First-principles data

rVV10 predicts that Mo3S4SeTe (space group Cm) (at 2 GPa) has a wavenumber of the lowest-lying optical phonon at the Brillouin zone centre (negative if imaginary) of 93.08 1/cm.
hybrid DFT (HSE06) predicts that MgY2SnO6 (space group R-3) has an electron band mass of 0.43 mₑ.
As measured, unstrained BeO (wurtzite, P63mc) has a band gap of 10.6 eV. hybrid DFT (HSE06) gives wurtzite BeO (applied [11-20]–[0001] shear of +1.8%) a computed band gap E_g of 9.5 eV.
DFT (r2SCAN) gives Hg2SeTe (space group Pmm2) (on the lattice of Cd2SeTe) an average distance from each atom to its closest neighbor of 2.728 Å and an avg. NN distance at the Hg site (4 neighbors) of 2.749 Å.
HSE12s gives Mo6RhAl (space group No. 200) (remark: doubtful: the average over energy may be far from the value at the Fermi level itself, and can even change the other way) a DOS near E_F (about ±0.2 eV) of 0.620 states/eV per atom.
r2SCAN+D3(BJ) gives InGaS2 (space group No. 160) (biaxially strained by -2% in the (0001) plane) a cell parameter a of 3.638 Å, a unit-cell edge length c of 24.25 Å, a density of 4.457 g/cc, an average distance from each atom to its closest neighbor of 2.409 Å, a shortest Ga nearest-neighbour distance of 2.344 Å and a longest Ga–X distance (X = first-shell neighbor) of 2.613 Å.
r2SCAN+D3(BJ) predicts that AlGaTe2 (space group No. 8) has a computed band gap E_g of 1.7 eV.
PBEsol+SOC gives RuAu (space group No. 129) (keeping the NiAu lattice) a DOS near E_F (about ±0.2 eV) of 0.923 states/eV per atom.
hybrid DFT (HSE06) gives ZrInZn2 (space group No. 123) a wavenumber of the lowest-lying optical phonon at the Brillouin zone centre (negative if imaginary) of 109.5 1/cm.
DFT-LDA predicts that Mg5SSeTe3 (space group No. 160) (uniaxially strained by -0.8% along [0001]) has an average volume per atom of 29 Å³ per atom.
DFT (r2SCAN) predicts that ZnSc2ZrN4 (space group No. 82) has an average volume per atom of 14 Å³ per atom.
DFT (r2SCAN) gives Cu2ZnGa2Se5 (space group No. 8) (remark: doubtful: the gap is so narrow that the bands may be inverted) an electron band mass of 0.07 mₑ.